Calculated properties

[DFT (PBEsol)] sphalerite ZnSe: isotropic shear modulus μ (Hill approximation) = 28.72 GPa, VRH Young's modulus = 75.24 GPa, elastic stiffness coefficient c11 = 89.65 GPa, elastic stiffness coefficient c12 = 54.09 GPa, elastic stiffness coefficient c44 = 39.61 GPa [experiment: shear modulus 28.5 GPa (polycrystal), Young's modulus 70 GPa, C11 81 GPa (cubic ZnS structure), C12 48.8 GPa (298 K), C44 39.6 GPa (cubic)]
[DFT (PBEsol)] Bi-I: isotropic shear modulus μ (Hill approximation) = 14.57 GPa, VRH Young's modulus = 38.89 GPa, elastic stiffness coefficient c11 = 77.13 GPa, elastic stiffness coefficient c12 = 30.35 GPa, elastic stiffness coefficient c13 = 27.38 GPa, elastic stiffness coefficient c33 = 43.35 GPa [experiment: shear modulus 12.75 GPa (A7, 298 K), Young's modulus 32 GPa (in tension), C11 63.5 GPa (trigonal, single crystal, 293 K, ultrasonic), C12 24.9 GPa (trigonal, single crystal, 298 K, adiabatic), C13 24.5 GPa (single crystal, 301 K, adiabatic), C33 38.2 GPa (single crystal, 298 K, adiabatic)]
[DFT (PBEsol)] Br1 H1 K2 (P4/mmm): isotropic shear modulus μ (Hill approximation) = 8.81 GPa, VRH Young's modulus = 22.13 GPa, max. Γ phonon freq. (computed cell) = 404.7 cm⁻¹, isotropic Poisson ratio (VRH) = 0.255, longitudinal acoustic velocity (polycrystalline average) = 3.556 km/s, isotropic aggregate V_S = 2.039 km/s
[PBE+rVV10L] Al1 As1 B1 N1 (R3m): isotropic shear modulus μ (Hill approximation) = 102.4 GPa, VRH Young's modulus = 249.5 GPa, elastic stiffness coefficient c11 = 329.4 GPa, elastic stiffness coefficient c12 = 67.99 GPa, elastic stiffness coefficient c13 = 47.76 GPa
[DFT (PBEsol)] Al2 As1 P1 (R3m): isotropic shear modulus μ (Hill approximation) = 42.42 GPa, VRH Young's modulus = 108.0 GPa, elastic stiffness coefficient c11 = 144.0 GPa, elastic stiffness coefficient c12 = 51.17 GPa, elastic stiffness coefficient c13 = 42.19 GPa
[EAM (force field)] Al1 Cu2 Ni1 (F-43m): isotropic shear modulus μ (Hill approximation) = 28.17 GPa, VRH Young's modulus = 77.86 GPa, elastic stiffness coefficient c11 = 115.9 GPa, elastic stiffness coefficient c12 = 106.7 GPa, elastic stiffness coefficient c44 = 73.27 GPa, isotropic Poisson ratio (VRH) = 0.382
[PBE+D3(BJ)] berndtite (SnS2) (P-3m1), -2.25% uniaxial strain along [1-100]: isotropic shear modulus μ (Hill approximation) = 23.35 GPa, VRH Young's modulus = 57.99 GPa, strain energy per atom = 4.332 meV atom⁻¹, uniaxial normal stress (compression negative) = -2.654 GPa, isotropic Poisson ratio (VRH) = 0.242
[DFT (PBEsol)] Hf1 Se2 (P21/c): isotropic shear modulus μ (Hill approximation) = 34.91 GPa, VRH Young's modulus = 87.29 GPa, isotropic Poisson ratio (VRH) = 0.250, longitudinal acoustic velocity (polycrystalline average) = 3.541 km/s, isotropic aggregate V_S = 2.043 km/s
[PET-OMAD-S (machine-learned potential)] cubic NbC, at 4 GPa: isotropic shear modulus μ (Hill approximation) = 141.0 GPa, VRH Young's modulus = 363.0 GPa, elastic stiffness coefficient c11 = 577.1 GPa, elastic stiffness coefficient c12 = 137.8 GPa, elastic stiffness coefficient c44 = 104.0 GPa, isotropic Poisson ratio (VRH) = 0.287 [experiment: NbC (B1, Fm-3m) at ambient pressure: shear modulus 188 GPa (300 K); NbC (Fm-3m) at ambient pressure: Young's modulus 580 GPa, Poisson's ratio 0.22 (experiment of Brown et al. 1966); NbC (rock salt, Fm-3m) at ambient pressure: C11 620 GPa (single crystal), C12 200 GPa (single crystal), C44 150 GPa (single crystal)]
[DFT (PBEsol)] antifluorite K2Te, -2% biaxial strain in the (001) plane: isotropic shear modulus μ (Hill approximation) = 6.98 GPa, VRH Young's modulus = 18.30 GPa, strain energy per atom = 3.358 meV atom⁻¹, mean in-plane normal stress in the tension-positive convention = -0.540 GPa, isotropic Poisson ratio (VRH) = 0.310
[PET-OMAD-S (machine-learned potential)] Si3 Sn1 (P3m1): isotropic shear modulus μ (Hill approximation) = 36.11 GPa, VRH Young's modulus = 92.58 GPa, elastic stiffness coefficient c11 = 120.5 GPa, elastic stiffness coefficient c12 = 48.92 GPa, elastic stiffness coefficient c13 = 37.79 GPa, elastic stiffness coefficient c33 = 147.3 GPa
[PET-OMAD-S (machine-learned potential)] S1 Se1 Sr2 (P4/mmm): isotropic shear modulus μ (Hill approximation) = 29.38 GPa, VRH Young's modulus = 73.40 GPa, max. Γ phonon freq. (computed cell) = 184.0 cm⁻¹, mixing energy relative to SrS and SrSe in the Fm-3m structure = 13.10 meV atom⁻¹, isotropic Poisson ratio (VRH) = 0.249, longitudinal acoustic velocity (polycrystalline average) = 4.569 km/s
[DFT (PBEsol)] zincblende GaSb, at 8 GPa: isotropic shear modulus μ (Hill approximation) = 33.55 GPa, VRH Young's modulus = 89.23 GPa, elastic stiffness coefficient c11 = 116.9 GPa, elastic stiffness coefficient c12 = 72.58 GPa, elastic stiffness coefficient c44 = 44.31 GPa [experiment: GaSb (F-43m) at ambient pressure: shear modulus 34 GPa (polycrystal, 298 K), C11 88.87 GPa (single crystal, 293 K, ultrasonic), C12 40.4 GPa (single crystal, 298 K, adiabatic), C44 43.4 GPa; GaSb (cubic, F-43m) at ambient pressure: Young's modulus 76 GPa (298 K)]
[PET-OMAD-S (machine-learned potential)] B2 WMo: isotropic shear modulus μ (Hill approximation) = 107.7 GPa, VRH Young's modulus = 286.2 GPa, elastic stiffness coefficient c11 = 440.8 GPa, elastic stiffness coefficient c12 = 198.1 GPa, elastic stiffness coefficient c44 = 99.39 GPa, isotropic Poisson ratio (VRH) = 0.329
[PET-OMAD-S (machine-learned potential)] Pt1 Ru1 W2 (Pmm2): isotropic shear modulus μ (Hill approximation) = 135.9 GPa, VRH Young's modulus = 354.8 GPa, isotropic Poisson ratio (VRH) = 0.306, longitudinal acoustic velocity (polycrystalline average) = 5.101 km/s, isotropic aggregate V_S = 2.698 km/s, θ_D from elastic constants = 366.0 K
[DFT (PBE)] Al1 B2 N3 (I-4m2): isotropic shear modulus μ (Hill approximation) = 223.5 GPa, VRH Young's modulus = 531.3 GPa, elastic stiffness coefficient c11 = 645.7 GPa, elastic stiffness coefficient c12 = 33.64 GPa, elastic stiffness coefficient c13 = 153.9 GPa
[DFT (PBEsol)] Be3 Te4 Zn1 (P-43m): isotropic shear modulus μ (Hill approximation) = 34.99 GPa, VRH Young's modulus = 87.36 GPa, max. Γ phonon freq. (computed cell) = 501.4 cm⁻¹, mixing energy relative to ZnTe and BeTe in the F-43m structure = 16.53 meV atom⁻¹, isotropic Poisson ratio (VRH) = 0.248, longitudinal acoustic velocity (polycrystalline average) = 4.432 km/s
[PET-OMAD-S (machine-learned potential)] Ag2 Cd1 Zr1 (Fm-3m): isotropic shear modulus μ (Hill approximation) = 34.77 GPa, VRH Young's modulus = 94.30 GPa, elastic stiffness coefficient c11 = 126.7 GPa, elastic stiffness coefficient c12 = 100.4 GPa, elastic stiffness coefficient c44 = 65.05 GPa, isotropic Poisson ratio (VRH) = 0.356
[rev-vdW-DF2] B1 N1 (Fmm2), +1% biaxial strain in the (010) plane: isotropic shear modulus μ (Hill approximation) = 88.65 GPa, VRH Young's modulus = 215.0 GPa, strain energy per atom = 5.762 meV atom⁻¹, mean in-plane normal stress in the tension-positive convention = 10.19 GPa, isotropic Poisson ratio (VRH) = 0.212 [experiment: unstrained B1 N1 (cubic, F-43m): shear modulus 409 GPa (isotropic average), Poisson's ratio 0.12 (polycrystal, 298 K); unstrained B1 N1 (hexagonal, P63/mmc): Young's modulus 84 GPa (ceramic, hot-pressed, parallel direction)]
[PET-OMAD-S (machine-learned potential)] As1 K1 Sn1 (P63mc): isotropic shear modulus μ (Hill approximation) = 15.34 GPa, VRH Young's modulus = 38.60 GPa, elastic stiffness coefficient c11 = 50.52 GPa, elastic stiffness coefficient c12 = 18.22 GPa, elastic stiffness coefficient c13 = 16.73 GPa, elastic stiffness coefficient c33 = 37.51 GPa
[DFT (PBEsol)] dolomite CaMgC2O6 (R-3), at 8 GPa: isotropic shear modulus μ (Hill approximation) = 51.74 GPa, VRH Young's modulus = 137.4 GPa, elastic stiffness coefficient c11 = 262.3 GPa, elastic stiffness coefficient c12 = 106.1 GPa, elastic stiffness coefficient c13 = 96.27 GPa [experiment: CaMgC2O6 (R-3) at ambient pressure: C11 205 GPa (ultrasonic), C12 71 GPa (ultrasonic); CaMgC2O6 (dolomite, R-3) at ambient pressure: shear modulus 45.7 GPa (single crystal, 298 K, isotropic average), Young's modulus 116.6 GPa, C13 57.4 GPa]
[DFT (PBEsol)] S1 Te1 Zn2 (P3m1): isotropic shear modulus μ (Hill approximation) = 26.69 GPa, VRH Young's modulus = 69.81 GPa, elastic stiffness coefficient c11 = 97.44 GPa, elastic stiffness coefficient c12 = 43.68 GPa, elastic stiffness coefficient c13 = 35.74 GPa
[DFT (PBEsol)] rocksalt PbTe (Fm-3m): isotropic shear modulus μ (Hill approximation) = 27.55 GPa, VRH Young's modulus = 68.67 GPa, elastic stiffness coefficient c11 = 126.7 GPa, elastic stiffness coefficient c12 = 4.36 GPa, elastic stiffness coefficient c44 = 15.08 GPa [experiment: shear modulus 22.6 GPa, Young's modulus 56 GPa (cubic, polycrystal, 293 K, isotropic average from single-crystal data), C11 104 GPa (rock salt, 300 K), C12 7 GPa (single crystal, 300 K), C44 13.4 GPa (at 303 K)]
[PBE+D3(BJ)] brucite-type H2CdO2: isotropic shear modulus μ (Hill approximation) = 23.69 GPa, VRH Young's modulus = 61.21 GPa, elastic stiffness coefficient c11 = 110.9 GPa, elastic stiffness coefficient c12 = 54.01 GPa, elastic stiffness coefficient c13 = 23.78 GPa